Crystal & Space group & Theory & Remark & Result & experimental value \\
\hline
Sb2TeSe & R-3m & SevenNet-0 (machine-learned potential) & doubtful: it relaxed to a cell whose proportions differ from the given one's by over 8% & elastic constant C44 24.61 GPa; Poisson's ratio (Hill average) 0.416; longitudinal speed of sound in a polycrystal 3.099 km/s; transverse speed of sound in a polycrystal 1.175 km/s; elastic Debye temperature 129.0 K & - \\
Ag$_{2}$TaSbO$_{6}$ & No. 148 & SevenNet-l3i5 (machine-learned potential) & - & elastic constant C44 80.18 GPa; Poisson's ratio (Hill average) 0.316; longitudinal speed of sound in a polycrystal 5.787 km/s; transverse speed of sound in a polycrystal 3.004 km/s; elastic Debye temperature 433.4 K & - \\
body-centered cubic tantalum metal & - & PBE+D3(BJ)-ATM+SOC & - & elastic constant C44 86.48 GPa & C44 = 82.5 GPa (at 25 °C, by ultrasonic pulse superposition, on a single crystal) \\
Hf$_{3}$Si$_{3}$N$_{8}$ & No. 146 & PET-OMat-S+D3(BJ) (machine-learned potential) & - & elastic constant C44 83.80 GPa & - \\
ZrTaSi$_{2}$ & No. 123 & PET-OMat-S (machine-learned potential) & - & elastic constant C44 25.42 GPa; Poisson's ratio (Hill average) 0.326; longitudinal speed of sound in a polycrystal 5.241 km/s; transverse speed of sound in a polycrystal 2.664 km/s; elastic Debye temperature 337.8 K & - \\
CaIn$_{2}$SbP & No. 186 & DFT-PBE & - & elastic constant C44 22.89 GPa; Poisson's ratio (Hill average) 0.259; longitudinal speed of sound in a polycrystal 3.906 km/s; transverse speed of sound in a polycrystal 2.227 km/s; elastic Debye temperature 239.3 K & - \\
Nb$_{3}$V$_{3}$Sn$_{2}$ & No. 155 & MACE-MPA-0 (machine-learned potential) & - & elastic constant C44 71.24 GPa & - \\
Cr & Im-3m & DFT-r2SCAN & - & elastic constant C44 109.9 GPa; Poisson's ratio (Hill average) 0.285; longitudinal speed of sound in a polycrystal 7.880 km/s; transverse speed of sound in a polycrystal 4.320 km/s; elastic Debye temperature 641.0 K & C44 = 100.8 GPa (single crystal, 300 K), Poisson's ratio = 0.21 (polycrystal, 295 K), longitudinal speed of sound = 6622 m/s (bcc, polycrystal), transverse speed of sound = 3999 m/s (bcc, polycrystal), Debye temperature = 630 K (compiled low-temperature limit) \\